Formula, Space group, Case, measured, Method, Remark, Result
α-Ge, -, -, "density 5.32 g/cm³ (α), a = 5.65 Å (diamond, 290 K)", PBE, -, density 5.045 g/cm³; mean distance to the nearest neighbour 2.495 Å; lattice constant a 5.761 Å; mean distance from the Ge site to its 4 nearest neighbours 2.495 Å
NiPS3, C2/m, -, "ordered moment 1.05 μB (for Ni, by neutron diffraction)", vdW-DF-cx, not the ground state, density of states within about 0.2 eV of the Fermi level 0.664 states/eV per atom; spin polarisation near the Fermi level 6.47 %; largest spin moment on one atom 0.817 μB
Sn5S3Se7, "Cm, No. 8", +2.4% biaxial strain in the (010) plane, -, LDA, doubtful, hole mass (harmonic mean over directions) 0.359 m_e
bct Si, "I4/mmm, No. 139", -, -, GFN1-xTB (tight binding), -, lowest optical phonon at the zone centre (negative if imaginary) 118.9 cm⁻¹
FeC2N2O2, "C2/m, No. 12", -, -, rev-vdW-DF2, -, mean distance from the O site to its first shell of neighbours 1.235 Å
Zn2SeTe, "P-4m2, No. 115", -, -, PBEsol, without LO-TO splitting, top optical phonon 197 cm-1
PdAu3 intermetallic, "I4/mmm, No. 139", -, -, EAM (force field), -, volume 16.4 Å³/atom
Pb2Sn2TeSSe2, "P4/mmm, No. 123", +1.5% biaxial strain in the (100) plane, -, r²SCAN, -, "energy relative to the unstrained cell 3.271 meV/atom; mean in-plane stress, positive in tension 1.117 GPa"
In5GaN5Sb, "P3m1, No. 156", -, -, r²SCAN, without LO-TO splitting, top optical phonon 683 cm-1
TiCoNi2Al2 intermetallic, "Amm2, No. 38", -1.6% uniaxial strain along [010], -, EAM (force field), -, "energy relative to the unstrained cell 0.674 meV/atom; uniaxial stress, positive in tension -0.918 GPa"
calcite-type InBO3, -, -, "band gap 5.3 eV (calcite type, powder)", revPBE+SOC, -, theoretical band gap 3.04 eV
Li4NH, "I41/a, No. 88", +2% biaxial strain in the (100) plane, -, PBEsol, -, lowest optical phonon at the zone centre (negative if imaginary) 171.6 cm⁻¹; mean electronic relative permittivity 5.377; long-wavelength refractive index (mean over directions) 2.319
MgFeB3O7, "Cmme, No. 67", -, -, PBE+U, -, energy of formation -2.54 eV/atom
PdCo2, P63/mmc, -, -, PET-OMat-S (machine-learned potential), -, volume 12.8 Å³/atom
Ca3FeN3 (calcium iron nitride), "P63/m, No. 176", -, -, LDA, -, theoretical band gap 0.00 eV
PbSiGe2, P-4m2, -, -, PBEsol, -, shear modulus (Hill average) 30.08 GPa; Young's modulus (Hill average) 76.74 GPa; elastic constant C11 100.2 GPa; elastic constant C12 30.42 GPa; elastic constant C13 41.31 GPa; elastic constant C33 86.15 GPa